Within GGA-PBE, zinc-blende AlP (#216) is found to have a Poisson's ratio (Hill) of 0.251, an empirical-model Hv of 7.354 GPa, a longitudinal sound velocity v_l (polycrystalline) of 7.976 km s⁻¹, an isotropic aggregate V_S of 4.601 km s⁻¹ and a θ_D^el of 552.0 K. Experiment gives it a microindentation hardness of 5.5 GPa and a Debye temperature of 687 K (300 K).

Within HSEsol, BaSrTi2O6 (#123) (67% unlike-species pairs, P4/mmm ordering) is found to have a theoretical band gap of 3.14 eV. As measured, Ba0.5Sr0.5TiO3 (alloy, Pm-3m) has an optical gap of 3.2 eV (film, spin-coated at 8000 rpm on Si(100), annealed 850 C, reflectance Tauc plot).

PdSb2 (#205) was studied in GGA-PBE (remark: doubtful), where its DOS near E_F (about ±0.4 eV) equals 0.307 states/eV per atom.

HfNb2N3 (I4/mmm) was studied in MACE-MPA-0 (machine-learned potential), where its average volume per atom equals 11.3 Å^3/atom.

Within GGA-PBEsol, ZrMoN2 (#166) is found to have a unit-cell edge length a of 3.164 Å, a lattice constant c of 14.91 Å, a ρ of 8.292 g/cm^3 and a mean distance to the closest neighbouring atom of 2.203 Å.

Within GGA-PBEsol, Na2HCl (#127) (remark: doubtful: it includes the strain energy of another functional's geometry) is found to have a formation energy per atom of -0.88 eV per atom.

HfPdGe (P4/nmm) was studied in PET-OMAD-S (machine-learned potential), where its formation energy per atom equals -0.38 eV per atom.

LiHgP (F-43m) (+3% biaxial strain in the (111) plane, other dimensions held) was studied in GGA-PBE (remark: doubtful: the gap is so narrow that the bands may be crossed or inverted), where its theoretical band gap equals 0.04 eV.

Sc5InN6 (#12) was studied in SCAN (remark: doubtful: it includes the strain energy of another functional's geometry), where its formation energy per atom equals -1.82 eV per atom.

4H-SiC (initial symmetry P63mc, configuration 1) was studied in DFT-LDA (remark: doubtful: it includes the strain energy of another functional's geometry), where its formation energy per atom equals -0.29 eV per atom. As measured, it has a formation enthalpy of -66.6 kJ/mol (4H).

SnSSe (#156) (in the GeSSe lattice) was studied in DFT-LDA, where its bulk modulus B equals 80 GPa.

Within PBE+D3(BJ), In3GaTe2Se2 (P3m1) is found to have a unit-cell edge length a of 4.114 Å, a lattice constant c of 16.95 Å, a ρ of 5.529 g/cm^3, a mean distance to the closest neighbouring atom of 2.700 Å, a shortest bond length from Ga to its first coordination sphere of 2.625 Å and a distance from gallium to the furthest atom in its first coordination sphere of 2.692 Å.

WTi2VSi4 (#25) was studied in r²SCAN (remark: doubtful: it includes the strain energy of another functional's geometry), where its formation energy per atom equals -0.33 eV per atom.

Ni3Si (#221) (biaxially strained by +3.6% in the (111) plane) was studied in GGA-PBE (remark: doubtful), where its DOS near E_F (about ±0.2 eV) equals 0.491 states/eV per atom.

MgSiO3 (#60) was studied in WC (remark: doubtful: it includes the strain energy of another functional's geometry), where its formation energy per atom equals -2.85 eV per atom. Experimentally, it has a formation enthalpy of -3086.2 kJ/mol for Mg2Si2O6 (protoenstatite, 298 K).

InGa2AlSe6 (#146) (biaxially strained by -1.6% in the (0001) plane) was studied in PET-MAD-S 1.6 (machine-learned potential), where its average volume per atom equals 21.8 Å^3/atom.

Within GGA-PBEsol, Ge5Si9 (R3m) (-3% biaxial strain in the (0001) plane) is found to have an average volume per atom of 19.9 Å^3/atom.

Cu2SiO4 (#141) was studied in GGA-PBEsol, where its average volume per atom equals 10.6 Å^3/atom.

SnGeBi2Te5 (#160) (biaxially strained by +1.2% in the (0001) plane) was studied in rev-vdW-DF2, where its out-of-plane strain ε_⊥ for the (0001) orientation equals -1.111 %.

Within GGA-PBEsol, AgBSi (P63/mmc) is found to have a formation energy per atom of 0.39 eV per atom.

LaScSi2O7 (#5) (biaxially strained by +1.6% in the (010) plane) was studied in GGA-PBEsol, where its direction-averaged hole mass m_h (harmonic mean) equals 2.323 mₑ.

Within PBEsol+D3(BJ), GeSi2N4 (#9) is found to have a theoretical smallest valence-to-conduction band gap at the same k-point of 3.375 eV.

Mg2CdZnO4 (#6) (biaxially strained by +1.6% in the (001) plane) was studied in GGA-PBEsol, where its unit-cell edge length a equals 5.412 Å, its b-axis length equals 3.378 Å, its lattice constant c equals 5.716 Å, its ρ equals 4.615 g/cm^3, its mean distance to the closest neighbouring atom equals 2.001 Å and its shortest bond length from Zn to its first coordination sphere equals 1.967 Å.

CuPt-ordered InAlP2 (biaxially strained by -3.6% in the (0001) plane) was studied in GW (G0W0 from PBEsol), where its theoretical band gap equals 1.49 eV. Experimentally, In0.5Al0.5P (zincblende random alloy, F-43m) has a smallest direct gap of 2.6 eV (film, low-temperature optical absorption).

Zn2SnSiO6 (#146) ((0001) plane strained biaxially by +2.4%, remaining dimensions unchanged) was studied in GGA-PBEsol, where its mean distance to the closest neighbouring atom equals 1.897 Å, its shortest bond length from Zn to its first coordination sphere equals 1.980 Å and its distance from zinc to the furthest atom in its first coordination sphere equals 2.267 Å.

Within GFN1-xTB (tight binding), GeBi4Te7 (P-3m1) (-1.5% uniaxial strain along [0001], other dimensions held) is found to have an E(ε) − E(0) of 1.884 meV per atom and a stress along the uniaxial loading direction (positive for tension) of -1.509 GPa.

Within PET-MAD-S 1.6+D3(BJ) (machine-learned potential), CdS (#186) (biaxially strained by +1.5% in the (10-10) plane) is found to have an E(ε) − E(0) of 2.521 meV per atom and an average of the two in-plane principal stresses (tension taken as positive) of 1.064 GPa.

LiNbO3 (#12) was studied in GGA-PBE, where its ΔE relative to R-3c equals 7.54 meV per atom.

BC8 Sn was studied in r²SCAN, where its ρ equals 6.128 g/cm^3, its mean distance to the closest neighbouring atom equals 2.839 Å, its unit-cell edge length a equals 8.014 Å and its average nearest-neighbor distance at the 4-coordinate Sn site equals 2.869 Å. When Sn (β (white), I41/amd) is measured, the density is 7290 kg/m³, or 7.29 g/cm³ (293 K).

Within GGA-PBE, AuGaS2 (P3m1) is found to have a DOS near E_F (about ±0.2 eV) of 0.201 states/eV per atom and an average Fermi velocity of 2.362 10⁵ m/s.

Within GGA-PBE, HfTiO4 (Pmmm) (+6.75% shear strain between [100] and [010]) is found to have a conduction-band effective mass of 0.93 mₑ.

SnMoS4 (P-6m2) (-0.75% biaxial strain in the (0001) plane) was studied in PET-MAD-S 1.6+D3(BJ) (machine-learned potential), where its lowest Γ-point phonon frequency excluding acoustic modes (imaginary reported as negative) equals 38.32 1/cm.